Pu3CeCa4N8 (R-3m)
functional: r2SCAN
volume: 15.2 Å³/atom

YBi3Ru4O14 (R-3m)
functional: r2SCAN
volume: 12.4 Å³/atom

ScCoAgF6 (P-31c)
functional: r2SCAN+U
volume: 14.4 Å³/atom

BiScO3 (bismuth scandate) (P21/c)
functional: r2SCAN
volume: 14.0 Å³/atom
experiment: BiScO3 (C2): volume 13.73 Å³/atom (diffraction)